Calculations on Ba2SmUO6 (I4/m, tetragonal) with HSE06 (remark: 4f levels left out) yield a theoretical minimum direct energy gap of 3.95 eV.
With HSE06, we obtain for C15H13Cl2N3O5 (Cc, monoclinic) a theoretical minimum direct energy gap of 3.62 eV and a theoretical energy gap including spin-orbit interaction of 3.62 eV.
In the lab, BiTaO4 (P-1) shows a band gap of 2.77 eV (powder, UV-visible diffuse reflectance). With HSE06, we obtain for BiTaO4 (Cm) a theoretical minimum direct energy gap of 4.75 eV, a theoretical energy gap including spin-orbit interaction of 3.87 eV and a theoretical smallest same-k valence-to-conduction gap with SOC of 4.43 eV.
With HSE06, we obtain for CuScGeSe3 (Cmcm, orthorhombic) a theoretical minimum direct energy gap of 0.69 eV, a theoretical energy gap including spin-orbit interaction of 0.55 eV and a theoretical smallest same-k valence-to-conduction gap with SOC of 0.68 eV.
Calculations on CuCrTiS4 (Cm, monoclinic) with r²SCAN yield a theoretical minimum direct energy gap of 0.25 eV.
With r²SCAN, we obtain for CeRuH6 (R-3m) a theoretical minimum direct energy gap of 0.90 eV.
Calculations on BaSrMgP2 (Cmc21, orthorhombic) with HSE06 yield a theoretical minimum direct energy gap of 1.83 eV and a theoretical energy gap including spin-orbit interaction of 1.62 eV.
With HSE06, we obtain for C12H30IN6NaO6 (R-3) a theoretical minimum direct energy gap of 4.96 eV, a theoretical energy gap including spin-orbit interaction of 4.73 eV and a theoretical smallest same-k valence-to-conduction gap with SOC of 4.73 eV.